Calculations on SrWON2 (P1) with r2SCAN (remark: without LO-TO splitting) yield a maximum zone-center phonon frequency (no LO-TO splitting) of 1048 cm^-1.

With r2SCAN, we obtain for ScGaS3 (Pnma) (remark: without LO-TO splitting) a maximum zone-center phonon frequency (no LO-TO splitting) of 403 cm^-1.

With r2SCAN+rVV10, we obtain for BiSeBr (Pnma) (remark: without LO-TO splitting) a maximum zone-center phonon frequency (no LO-TO splitting) of 191 cm^-1. When BiSeBr (Pnma) is measured, the highest zone-centre phonon is 180 cm⁻¹ (film, Raman).

With r2SCAN+U+rVV10, we obtain for Tl2Mn(SO4)2·6H2O (P21/c) (remark: without LO-TO splitting) a maximum zone-center phonon frequency (no LO-TO splitting) of 3483 cm^-1.

Calculations on Zr2Pd2GaBi (I-42d) with r2SCAN (remark: without LO-TO splitting) yield a maximum zone-center phonon frequency (no LO-TO splitting) of 216 cm^-1.

With r2SCAN+rVV10, we obtain for ZrSnO3 (R-3) (remark: without LO-TO splitting) a maximum zone-center phonon frequency (no LO-TO splitting) of 674 cm^-1.

With r2SCAN, we obtain for KZn2(BO3)Cl2 (R32) (remark: without LO-TO splitting) a maximum zone-center phonon frequency (no LO-TO splitting) of 1269 cm^-1.

With r2SCAN+rVV10, we obtain for ReO2Cl3 (Pnnm) (remark: without LO-TO splitting) a maximum zone-center phonon frequency (no LO-TO splitting) of 1035 cm^-1.

With r2SCAN+rVV10, we obtain for Sn3As2Te2S4 (R-3m) (remark: has imaginary modes; without LO-TO splitting) a maximum zone-center phonon frequency (no LO-TO splitting) of 237 cm^-1.

Calculations on SrZnF5 (C2/c) with r2SCAN (remark: has imaginary modes; without LO-TO splitting) yield a maximum zone-center phonon frequency (no LO-TO splitting) of 584 cm^-1.

Calculations on Magnéli phase V4O7 with PBEsol+U (remark: without LO-TO splitting) yield a maximum zone-center phonon frequency (no LO-TO splitting) of 724 cm^-1.

Calculations on Ba2BiIrO6 (P-1) with PBEsol+U (remark: without LO-TO splitting) yield a maximum zone-center phonon frequency (no LO-TO splitting) of 677 cm^-1.

With r2SCAN+U, we obtain for NaCoPO4 (Pnma) (remark: has imaginary modes; without LO-TO splitting) a maximum zone-center phonon frequency (no LO-TO splitting) of 1109 cm^-1.

With r2SCAN, we obtain for SrLaGaO4 (I4mm) (remark: without LO-TO splitting) a maximum zone-center phonon frequency (no LO-TO splitting) of 653 cm^-1. In the lab, SrLaGaO4 (alloy, I4/mmm) shows a highest zone-centre phonon of 663.2 cm⁻¹ (300 K, infrared reflectance fit).

Calculations on Nb2Ru3Ge2 (R3m) with r2SCAN (remark: without LO-TO splitting) yield a maximum zone-center phonon frequency (no LO-TO splitting) of 249 cm^-1.

With r2SCAN+U, we obtain for CrSbF4 (Pmn21) (remark: without LO-TO splitting) a maximum zone-center phonon frequency (no LO-TO splitting) of 566 cm^-1.